Simulation summary

Q: What does mBJ give for rhombohedral PbSi5C4Ge2 [R3]?
A: The average electron effective mass is 0.63 m_0.

Task: estimate the LDA result for monoclinic TaNbO5 (tantalum niobium oxide) [Pm] ([001] axis strained uniaxially by +2%).
Answer: a-axis lattice constant 3.790 Å, unit-cell parameter c 6.851 Å, mass density 6.303 g/cm^3, largest O–ligand distance in the first coordination shell 2.231 Å and mean strain normal to the load axis -0.926 %

Task: estimate the GGA-PBE result for monoclinic Sn4Si3C [Pm].
Answer: volume per atom 22 Å^3/atom

Task: estimate the SevenNet-l3i5 (machine-learned potential) result for hexagonal Hf2S (hafnium sulfide) [P63/mmc] ((0001) in-plane biaxial strain of -0.8%).
Answer: volume per atom 19 Å^3/atom

Measurements on unstrained MnBr2 (CdI2 type, P-3m1) find an ordered moment of 5 μB (for Mn).
Task: estimate the rev-vdW-DF2 result for trigonal MnBr2 (manganese bromide) [P-3m1] (using the CoBr2 cell parameters).
Answer: maximum atom-resolved spin moment 4.371 μ_B

Task: estimate the HSE06@PBE result for orthorhombic Al3B5N8 [Pmm2] (pressurized to 4 GPa).
Answer: computed bandgap energy 3.9 eV

Q: What does PBE+D3(BJ) give for AgCdN [P63/mmc] (on the lattice of AgZnN)?
A: The average DOS within approximately ±0.2 eV of the Fermi level is 0.239 states/eV per atom.

Task: estimate the PET-OMat-S (machine-learned potential) result for Ti3NiSi4 [Pm].
Answer: formation enthalpy -0.5 eV atom⁻¹

Task: estimate the rigid-ion Morse (force field) result for LiAlO2 [P41212].
Answer: polycrystalline shear modulus in the Voigt-Reuss-Hill approximation 21.77 GPa, VRH Young's modulus 61.76 GPa, C11 119.6 GPa, C12 117.5 GPa, C13 124.8 GPa and C33 236.8 GPa

Measurements on WSe2 (P63/mmc) at ambient pressure find a highest zone-centre phonon of 310 cm⁻¹ (resonant Raman scattering).
Q: What does PBE+D3(BJ) give for 2H-WSe2 [P63/mmc] (at 6 GPa) (remark: without LO-TO splitting)?
A: The highest-frequency Γ mode without LO–TO splitting is 317 cm-1.

Task: estimate the GGA-PBEsol result for tetragonal Mn-Fe-Ni compound MnFe5Ni6 [P4/mmm] ((001) in-plane biaxial strain of -2%) (remark: doubtful).
Answer: E(ε) − E(0) 9.524 meV atom⁻¹

Q: What does PET-OMat-S (machine-learned potential) give for hexagonal Ir-Cu compound IrCu [P-6m2] (remark: without LO-TO splitting)?
A: The highest-frequency Γ mode without LO–TO splitting is 233 cm-1.

Task: estimate the LDA result for Sc2BiAlO6 [P-6m2] (remark: doubtful).
Answer: average electron effective mass 1.81 m_0

Task: estimate the GGA-PBEsol result for tetragonal TiWO5 (titanium tungsten oxide) [I4mm].
Answer: volume per atom 17 Å^3/atom

Q: What does GGA-PBEsol give for monoclinic ZnV2O6 (zinc vanadium oxide) [C2] ([001] axis strained uniaxially by +1%)?
A: The largest V–ligand distance in the first coordination shell is 1.662 Å.

Q: What does GGA-PBE give for hexagonal La-Pb compound La2Pb [P63/mmc]?
A: The volume per atom is 33 Å^3/atom.

Q: What does GGA-PBEsol give for LaYAl2O6 [I-42m] (at 16 GPa)?
A: The relative change in volume ΔV/V0 is -6.506 %.

Task: estimate the r²SCAN result for monoclinic ZnSnN2 (zinc tin nitride) [Pm].
Answer: mass density 6.481 g/cm^3, average nearest-neighbor distance 2.039 Å, a-axis lattice constant 5.482 Å, b lattice parameter 6.764 Å, unit-cell parameter c 5.862 Å and conventional-cell β 90.10 deg

Task: estimate the PET-OMat-S (machine-learned potential) result for cubic WS2 (tungsten sulfide) [Pa-3] (remark: doubtful: it includes the strain energy of another functional's geometry).
Answer: relative total energy (R3m phase taken as zero) 660.9 meV atom⁻¹

In the lab, SrZrO3 (Pnma) shows a volume of 13.79 Å³/atom (diffraction).
Task: estimate the LDA result for rhombohedral SrZrO3 (strontium zirconium oxide) [R3m].
Answer: volume per atom 14 Å^3/atom

Q: What does LDA give for rhombohedral Y2Sc2InN5 (yttrium scandium indium nitride) [R3m] ((11-20) in-plane biaxial strain of -4.5%)?
A: The hole eff. mass (directional harmonic avg.) is 0.744 m_0.

Q: What does GGA-PBE give for PtCu3 [Pm-3m]?
A: The volume per atom is 13 Å^3/atom.

Task: estimate the PET-OMAD-S (machine-learned potential) result for rhombohedral Li2SbNbO6 [R3].
Answer: volume per atom 10 Å^3/atom

Task: estimate the GGA-PBEsol result for orthorhombic InLiSi2O6 [Pmm2].
Answer: computed minimum vertical band gap 3.023 eV

Q: What does optB88-vdW give for tetragonal NbZrCN [P4/mmm]?
A: The average DOS within approximately ±0.2 eV of the Fermi level is 0.384 states/eV per atom and the average Fermi velocity is 7.392 10⁵ m/s.

Task: estimate the GLLB-SC result for trigonal AuCu2I3 (gold copper iodide) [P3m1] ([11-20] axis strained uniaxially by -2.4%).
Answer: hole eff. mass (directional harmonic avg.) 0.481 m_0

Task: estimate the SevenNet-0+D3(BJ) (machine-learned potential) result for rhombohedral LiAuTa2O6 (lithium gold tantalum oxide) [R3] (remark: without LO-TO splitting).
Answer: highest-frequency Γ mode without LO–TO splitting 898 cm-1

Q: What does r²SCAN give for trigonal Ag-Cu-Al compound AgCu2Al [P3m1] (using the AgCu2Sn cell parameters) (remark: doubtful)?
A: The average DOS within approximately ±0.4 eV of the Fermi level is 0.265 states/eV per atom.

Q: What does SevenNet-l3i5 (machine-learned potential) give for a 2D form of CrCl3 (chromium chloride) (in-plane strain: +1.5%, biaxial) (remark: without LO-TO splitting)?
A: The highest-frequency Γ mode without LO–TO splitting is 374 cm-1.

When InMnNi2 (Fm-3m) is measured, the saturation moment per atom is 1.1 μB.
Task: estimate the GGA-PBEsol result for Heusler InMnNi2.
Answer: total magnetic moment per atom 1.0 μB per atom

Q: What does GGA-PBEsol give for monoclinic TiSiO4 [P2] (+3% (100) biaxial strain, out-of-plane dimension fixed) (remark: doubtful)?
A: The hole eff. mass (directional harmonic avg.) is 2.140 m_0.

Task: estimate the r²SCAN result for orthorhombic Ta3Si5Ge8 [Pmm2] (remark: doubtful: it includes the strain energy of another functional's geometry).
Answer: formation enthalpy 0.5 eV atom⁻¹